## CsRbPb2STe2 (Cm)
LDA results
remark: doubtful: it includes the strain energy of another functional's geometry
formation energy: -0.7 eV per atom

## ordered Ta0.5Nb0.5Mo3 (P4/mmm)
PBEsol results
electronic density of states near the Fermi level (within about 0.2 eV): 0.473 states/eV per atom

## Pt2AuZn3 (P4/mmm), at 1.5 GPa
AM05 results
electronic density of states near the Fermi level (within about 0.2 eV): 0.260 states/eV per atom

## MoSiGe (P3212), biaxially strained by +1.5% in the (0001) plane, cell otherwise fixed
TASK results
remark: doubtful: the gap is so narrow that the bands may be crossed or inverted
calculated smallest valence-to-conduction band gap at the same k-point: 0.527 eV

## Ce2TeH4 (R-3m)
PBEsol results
speed of sound (shear waves, polycrystal): 2.576 km/s
Debye temperature derived from elastic moduli: 347.1 K

## Mn2Ge (I4/mmm)
LDA results
electronic density of states near the Fermi level (within about 0.4 eV): 1.199 states/eV per atom
near-EF spin polarization: 2.98 %
largest local magnetic moment (spin contribution): 1.824 μ_B

## RuCu2 (Immm)
PBEsol results
Poisson's ratio from the Hill-averaged bulk and shear moduli: 0.361
longitudinal wave velocity of the polycrystalline aggregate: 5.396 km/s
speed of sound (shear waves, polycrystal): 2.515 km/s
Debye temperature derived from elastic moduli: 366.5 K

## SrCuH3 (Cmc21)
r2SCAN results
static k value: 12

## Ti2InN MAX phase
r2SCAN results
electronic density of states near the Fermi level (within about 0.2 eV): 0.539 states/eV per atom

## Li2ZnAsS4 (I-42m)
PBEsol results
remark: doubtful: the cell is unstable against strain in DFT
elastic tensor component C11: 59.67 GPa
elastic tensor component C12: 43.35 GPa
elastic tensor component C13: 34.29 GPa
elastic tensor component C33: 55.65 GPa
elastic tensor component C44: 14.26 GPa

## Li2PbGeS3Se (Cm), biaxially strained by +2% in the (010) plane
r2SCAN results
frequency of the lowest Γ-point optical mode (negative values denote imaginary frequencies): 15.81 cm-1
average high-frequency dielectric constant: 6.705
directionally averaged long-wavelength refractive index: 2.590

## Ag2B2TeS2Se (C2), +3.6% biaxial strain in the (001) plane
PBEsol results
remark: without LO-TO splitting
ω_max(Γ): 625 cm-1

## TiAuAl (P-6m2)
MACE-MPA-0 (machine-learned potential) results
elastic tensor component C44: 49.33 GPa
Poisson's ratio from the Hill-averaged bulk and shear moduli: 0.315
longitudinal wave velocity of the polycrystalline aggregate: 4.676 km/s
speed of sound (shear waves, polycrystal): 2.432 km/s
Debye temperature derived from elastic moduli: 315.9 K

## Ag (Fm-3m), +3% biaxial strain in the (111) plane
optB86b-vdW results
electronic density of states near the Fermi level (within about 0.2 eV): 0.270 states/eV per atom
avg. Fermi velocity vF: 14.10 10⁵ m/s
Drude plasma energy ħω_p averaged over directions: 9.016 eV
ab-plane unscreened plasma frequency: 8.950 eV
Drude plasma frequency for light polarized along c: 9.146 eV
direction-averaged ρλ: 8.690 10⁻¹⁶ Ω m²
experiment: unstrained Ag (Fm-3m): plasma energy = 8.9 eV (Drude fit to optical data), plasma energy = 9.1 eV (300 K, infrared Drude fit), plasma energy = 9.2 eV (optical constants)

## LaSi2NbO8 (I-4)
SCAN+rVV10 results
remark: doubtful
conduction-band effective mass: 4.23 m_0

## BaZnO2 (P3121), ε_[1-100] = -1%, uniaxial
r2SCAN+rVV10 results
volume per atom: 17 Å3/atom
experiment: unstrained BaZnO2 (P3121): volume = 16.84 Å³/atom (diffraction)

## PbHg2ZnS4 (Pmm2)
PBEsol results
conduction-band effective mass: 0.26 m_0

## C15 TaV2 (Fd-3m), biaxially strained by +1.6% in the (111) plane
LDA results
electronic density of states near the Fermi level (within about 0.2 eV): 1.372 states/eV per atom
total energy per atom referenced to zero strain: 4.326 meV/atom
mean biaxial stress (tension positive): 3.453 GPa

## Ba2Mg2Al5Ga (C222)
HSE06 results
formation energy: -0.3 eV per atom

## ε-Cu3Sn (Pmmn), biaxially strained by -3.6% in the (010) plane
r2SCAN results
remark: without LO-TO splitting
ω_max(Γ): 246 cm-1

## VPtGe (P21/m), +1.5% biaxial strain in the (100) plane
PET-OMat-S (machine-learned potential) results
total energy per atom referenced to zero strain: 4.519 meV/atom
mean biaxial stress (tension positive): 3.017 GPa

## VSnS3Se (P3m1)
SCAN+rVV10 results
volume per atom: 21 Å3/atom

## GaS (Pnnm)
r2SCAN results
static k value: 10
experiment: GaS (P63/mmc): static permittivity = 8.63 (average over crystal directions)

## W3MoS4O4 (Pm)
BEEF-vdW results
volume per atom: 16 Å3/atom

## K2BeO2 (I4/mmm)
SCAN+rVV10 results
formation energy: -2.0 eV per atom

## Ba3Bi2O5Se (P4/mmm)
WC results
calculated energy gap: 0.0 eV

## Cd4MgHgSe5Te (Cm)
PBEsol results
remark: without LO-TO splitting
ω_max(Γ): 280 cm-1

## Mg2Ta2Ti (I4/mmm)
optB88-vdW results
electronic density of states near the Fermi level (within about 0.2 eV): 0.957 states/eV per atom

## Zr2SSe2Te (P3m1)
HSE06+D3(BJ) results
elastic tensor component C33: 60.97 GPa
elastic tensor component C44: 19.19 GPa
Poisson's ratio from the Hill-averaged bulk and shear moduli: 0.213

## Cu3Sc (I4/mmm)
r2SCAN results
crystal density: 7.049 g/cm^3
average nearest-neighbor distance: 2.675 angstrom
cell length a: 3.886 angstrom
lattice constant c: 7.352 angstrom
mean distance between the scandium site and the 12 closest atoms: 2.699 angstrom

## AgAsSnS4 (Imma)
LDA results
remark: doubtful: it includes the strain energy of another functional's geometry
formation energy: -0.3 eV per atom

## V4Cr (R-3m), at 12 GPa
PET-OMAD-S (machine-learned potential) results
remark: without LO-TO splitting
ω_max(Γ): 293 cm-1